* barium strontium telluride Ba4SrTe5 [R-3m]: PBEsol lowest optical phonon at the zone centre (negative if imaginary) 36.15 cm⁻¹, mean electronic relative permittivity 6.272, mean lattice thermal conductivity at 300 K 5.286 W/(m K), lattice thermal conductivity across the c axis at 300 K 5.289 W/(m K), lattice thermal conductivity along the c axis at 300 K 5.279 W/(m K), mean lattice thermal conductivity at 300 K with a single isotope of each element 5.404 W/(m K)
* magnesium indium chloride MgInCl3 [Pm-3m]: MGGAC calculated smallest direct gap 3.789 eV
* Ca3BN3 [P4/mmm]: r²SCAN (remark: without LO-TO splitting) top optical phonon 1724 cm-1
* TiAu2 [I4/mmm]: HSE06 energy of formation -0.46 eV/atom
* Mg3Cd2HgSe6 [P3m1]: PBEsol energy of formation -0.82 eV/atom
* indium aluminum selenide InAlSe2 [C2/c]: HSE06 volume 27.9 Å³/atom
* Zr2TeSe6 [C2/m]: r²SCAN (remark: doubtful: it includes the strain energy of another functional's geometry) energy of formation -1.04 eV/atom
* ZnPS3 [C2/m]: r²SCAN+D3(BJ) calculated smallest direct gap 2.848 eV
* B2 TiCo: PBEsol+DMFT largest lasting moment of a d shell in the paramagnet 0.484 μB, largest instantaneous moment of a d shell 1.626 μB, mass enhancement of the quasiparticles 1.707
* V2NiPd5 intermetallic [I4/mmm]: vdW-DF2 net moment 0.32 μB/atom
* InAl2NP2 [Imm2], +3% biaxial strain in the (001) plane: LDA energy relative to the unstrained cell 11.93 meV/atom, mean in-plane stress, positive in tension 3.516 GPa
* TaWNi intermetallic [Ima2]: EAM (force field) shear modulus (Hill average) 97.76 GPa, Young's modulus (Hill average) 256.6 GPa, highest zone-centre vibration of the computed cell 320.7 cm⁻¹, energy of mixing from W2Ni and Ta2Ni in the I4/mcm structure -16.27 meV/atom, Poisson's ratio (Hill average) 0.312, longitudinal speed of sound in a polycrystal 4.743 km/s
* scandium vanadium nitride ScV3N4 [Cmmm]: PET-OMat-S (machine-learned potential) volume 9.4 Å³/atom
* scandium indium sulfide ScInS2 [R-3m]: MACE-MPA-0 (machine-learned potential) lowest optical phonon at the zone centre (negative if imaginary) 44.18 cm⁻¹
* potassium sodium oxide K3NaO2 [P-4m2]: PBEsol (remark: doubtful: two programs disagree under PBEsol) hole mass (harmonic mean over directions) 3.973 m_e
* silver tin arsenide AgSn2As3 [Cc]: PET-OMat-S (machine-learned potential) bulk modulus 47 GPa
* Ga4NAs2Sb [I-42m]: MACE-MPA-0 (machine-learned potential) elastic constant C44 36.62 GPa, Poisson's ratio (Hill average) 0.283, longitudinal speed of sound in a polycrystal 4.289 km/s, transverse speed of sound in a polycrystal 2.359 km/s, elastic Debye temperature 282.4 K
* niobium cobalt silicide NbCoSi [F-43m]: HSE06 mean electron mass 0.23 m_e
* Sc4O [Pm-3m]: HSE06 energy of formation -1.09 eV/atom
* enargite Cu3AsS4, (100)-plane biaxial strain: +0.5%: PBEsol volume 17.8 Å³/atom; vs expt.: unstrained Cu3AsS4 (Pmn21): volume 18.46 Å³/atom (diffraction)
* magnesium carbodiimide [R-3m], (11-20)-plane biaxial strain: +1%: HSE06+BSE binding energy of the lowest direct exciton 1.572 eV, refractive index at 589 nm with excitons 1.924
* dimagnesium silicate [P-3m1]: GW (G₀W₀@r²SCAN) calculated smallest direct gap 7.859 eV; vs expt.: Mg2SiO4 (forsterite, Pnma): band gap 8.8 eV
* scandium sesquioxide [R-3]: r²SCAN density 3.724 g/cm³, mean distance to the nearest neighbour 2.058 Å, lattice constant a 5.385 Å, lattice constant c 14.69 Å, mean distance from the Sc site to its 6 nearest neighbours 2.131 Å; vs expt.: Sc2O3 (body-centred cubic, Ia-3): density 3.864 g/cm³
* MnRh2Al3 [P4/mmm], +3% biaxial strain in the (110) plane: MS1 volume 13.5 Å³/atom
* Ni2CuIn intermetallic [P4/mmm]: MS-B86bl (remark: doubtful) mean Fermi velocity 3.764 10⁵ m/s
* KTlI2 [R3m]: SG4 bulk modulus 13 GPa
* Sc3HfZr2Ru6 intermetallic [Immm]: PET-OMat-S (machine-learned potential) energy of formation -0.66 eV/atom
* rubidium potassium cadmium oxide RbKCdO2 [I4mm]: PBEsol elastic constant C13 23.64 GPa, elastic constant C33 83.24 GPa, elastic constant C44 8.85 GPa, Poisson's ratio (Hill average) 0.311, longitudinal speed of sound in a polycrystal 3.445 km/s, transverse speed of sound in a polycrystal 1.803 km/s
* yttrium scandium indium nitride Y2Sc3In2N7 [R3m], (0001)-plane biaxial strain: -4.5%: HSE06 lattice constant a 3.154 Å, lattice constant c 57.02 Å, density 6.496 g/cm³, mean distance to the nearest neighbour 2.254 Å, shortest distance from Sc to its first shell of neighbours 2.212 Å, longest distance from Sc to its first shell of neighbours 2.240 Å
* gold tin arsenide AuSnAs [R3m]: PBEsol (remark: without LO-TO splitting) top optical phonon 273 cm-1
* TiIrRhAl6 intermetallic [P4mm]: PET-OMat-S (machine-learned potential) energy of formation -0.48 eV/atom
* Mg3Au4Zn intermetallic [P4/mmm]: PBEsol bulk modulus 101 GPa